Simulation summary

Li2Be2CS [P4mm] by r²SCAN+D4 -> hole mass (harmonic mean over directions) 0.783 m_e
Cd2SeS [P-4m2], +0.75% biaxial strain in the (001) plane by PBEsol (remark: without LO-TO splitting) -> highest zone-center phonon 251 cm-1
TaNbB2 [Amm2] by PBEsol -> lattice constant a 3.147 Å, lattice constant b 3.270 Å, lattice constant c 8.664 Å, density 11.01 g/cm³, mean distance to the nearest neighbour 2.134 Å, shortest distance from Nb to its first shell of neighbours 2.389 Å
Cs2RbNiF5 [P4/mbm] by PBE+U -> magnetic moment 0.2 μB/atom
CoAgSn2 [P-3m1] by PBEsol (remark: without LO-TO splitting) -> highest zone-center phonon 226 cm-1
TiWCu2 [Pmm2] by SCAN -> density of states within about 0.2 eV of the Fermi level 0.759 states/eV per atom, mean Fermi velocity 3.872 10⁵ m/s
ZrSi5N8 [I-4] by rev-vdW-DF2 -> formation energy -1.1 eV/atom
WMoSe4 [Pmmn], +0.5% strain applied along the [010] axis by MACE-MPA-0+D3(BJ) (machine-learned potential) -> energy relative to the unstrained cell 0.104 meV/atom, uniaxial stress, positive in tension 0.334 GPa
V2MoN3 [Immm] by PBE -> density of states within about 0.2 eV of the Fermi level 0.849 states/eV per atom
α-W2C [P-3m1] by PBEsol -> lattice constant a 3.032 Å, lattice constant c 4.649 Å, density 17.04 g/cm³, mean distance to the nearest neighbour 2.113 Å, shortest distance from W to its first shell of neighbours 2.113 Å, longest distance from W to its first shell of neighbours 2.113 Å [experiment: a = 2.98, c = 4.71 Å (Cd(OH)2 type, electron diffraction), density = 17.2 g/cm³ (Mo2C type, pycnometer)]
Sn2CGe [Pmm2] by r²SCAN -> density of states within about 0.2 eV of the Fermi level 0.283 states/eV per atom, mean Fermi velocity 7.977 10⁵ m/s
Y2HfGeO7 [Cm], at 7.5 GPa by r²SCAN -> volume 12 Å³/atom
cubic SrTiO3 [Pm-3m], +0.75% biaxial strain in the (001) plane by r²SCAN -> electron effective mass 0.62 m_e [experiment: SrTiO3 (Pm-3m): electron mass = 1.5 mₑ (a cyclotron mass, at a low temperature, by quantum oscillations, on electron-doped single crystals)]
Ag3Ni2In [P-6m2], -1% biaxial strain in the (0001) plane by SevenNet-l3i5 (machine-learned potential) -> energy relative to the unstrained cell 1.385 meV/atom, mean in-plane stress, positive in tension -1.403 GPa
NaBiS2 [I41/amd], (001) biaxial strain, ε = +3% by PBEsol -> hole mass (harmonic mean over directions) 0.196 m_e, energy relative to the unstrained cell 18.75 meV/atom, mean in-plane stress, positive in tension 4.042 GPa
CoNi3O4 [P2/m], -1.5% uniaxial strain along [100] by PBEsol -> magnetic moment 0.1 μB/atom